Computed values

rhombohedral AlIn2Sc2N5 (#166)
functional: PET-OMAD-S (machine-learned potential)
Hill-averaged shear modulus GH: 112.6 GPa
VRH-averaged elastic modulus E: 283.3 GPa
elastic tensor component C11: 370.8 GPa
elastic tensor component C12: 128.3 GPa
elastic tensor component C13: 92.63 GPa
elastic tensor component C33: 385.5 GPa

tetragonal HgZn2LaSi (#107)
functional: BLYP
E_form: -0.45 eV/atom

InN
functional: MACE-MPA-0 (machine-learned potential)
average volume per atom: 16.2 Å^3/atom
experiment: volume 15.39 Å³/atom (diffraction)

monoclinic CoFeBa4O6 (#12)
functional: hybrid DFT (HSE06)
calculated E_gap: 1.93 eV

tetragonal NiK2Sr2O2Se2 (#139)
functional: hybrid DFT (HSE06)
remark: doubtful
calculated E_gap: 1.33 eV

rhombohedral InCsS2 (#166)
functional: DFT-LDA
Debye temperature derived from elastic moduli: 248.7 K

HfTe (I41md)
functional: LDA+SOC
average volume per atom: 22.2 Å^3/atom

L12-ordered CuAu3, ε_biax = +1% in the (110) plane
functional: hybrid DFT (HSE06)
calculated E_gap: 0.00 eV
experiment: unstrained CuAu3 (ordered L1_2, Pm-3m): band gap 0 eV (metallic, no gap)